Calculated properties

Compound & Symmetry & System & Theory & Remark & VBM depth below vacuum [eV] & experimental value \\
\hline
triclinic CdNaGeAs$_2$(100) & P$\bar{1}$ & - & r2SCAN meta-GGA & - & 3.4 & - \\
Cd2ZnTe3 & Cc & (010) surface & r2SCAN+rVV10 & - & 5.5 & - \\
rhombohedral AlCdSbTe(11$\bar{2}$0) & R3m & - & r2SCAN meta-GGA & - & 5.3 & - \\
monoclinic Na$_2$GeSe$_3$(100) & P2$_1$/c & - & r2SCAN+rVV10 & - & 4.9 & - \\
monoclinic Ba$_2$ZnP$_2$O$_8$(001) & C2/m & - & r2SCAN meta-GGA & - & 5.9 & - \\
stannite-type CZGSe(001) & - & - & r2SCAN+rVV10 & - & 4.9 & - \\
α-Zr$_2$N$_2$S(10$\bar{1}$1) & - & - & r2SCAN meta-GGA & - & 5.3 & - \\
tetragonal MgCu$_2$SiTe$_4$(001) & I$\bar{4}$2m & - & r2SCAN+rVV10 & - & 4.9 & - \\
monoclinic CaNbO$_4$ (calcium niobium oxide) & P2$_1$/c & (10$\bar{2}$) face & r2SCAN meta-GGA & - & 6.4 & - \\
monoclinic InSbS(100) & C2/m & - & r2SCAN+rVV10 & - & 5.4 & - \\
orthorhombic Tl$_2$SeS(001) & Fmmm & - & r2SCAN meta-GGA & - & 4.6 & - \\
Bi2TeS5 & P21/m & (100) surface & r2SCAN+rVV10 & - & 5.7 & - \\
monoclinic Zr$_3$N$_4$ (zirconium(IV) nitride) & C2/m & (101) face & r2SCAN meta-GGA & - & 4.8 & - \\
dolomite-type barium titanium borate(10$\bar{1}$4) & - & - & r2SCAN meta-GGA & - & 6.2 & - \\
rhombohedral Ba$_3$SeO$_6$(11$\bar{2}$0) & R$\bar{3}$ & - & r2SCAN+rVV10 & - & 5.3 & - \\
trigonal Ag$_2$InGaO$_4$ (silver indium gallium oxide) & P$\bar{3}$m1 & (10$\bar{1}$0) face & r2SCAN meta-GGA & - & 5.6 & - \\
orthorhombic SrAg$_2$SnS$_4$ (strontium silver tin sulfide) & I222 & (010) face & r2SCAN meta-GGA & - & 5.7 & - \\
cubic Ba$_2$PtTe (barium platinum telluride) & Fm$\bar{3}$m & (110) face & r2SCAN meta-GGA & - & 3.7 & - \\
beta-tin monoselenide(010) & - & - & r2SCAN+rVV10 & - & 4.4 & SnSe (orthorhombic (GeS-type, Pnma)): ionisation energy = 4.92 eV ((100) face, XPS secondary cut-off) \\
monoclinic K$_3$GaS$_3$ (potassium gallium sulfide) & P2$_1$/c & (012) face & r2SCAN meta-GGA & - & 4.0 & - \\
C6ON4 & P21/c & (100) surface & r2SCAN+rVV10 & - & 9.1 & - \\
tetragonal Zn$_2$GeSe$_4$(101) & I$\bar{4}$2m & - & r2SCAN+rVV10 & - & 6.0 & - \\
tetragonal ErAgTe$_2$ (erbium silver telluride) & P$\bar{4}$2$_1$m & (001) face & r2SCAN meta-GGA & 4f levels left out & 5.3 & - \\
tetragonal Sr$_3$Ga$_2$O$_6$ (strontium gallium oxide) & I4/mmm & (001) face & r2SCAN meta-GGA & - & 4.3 & - \\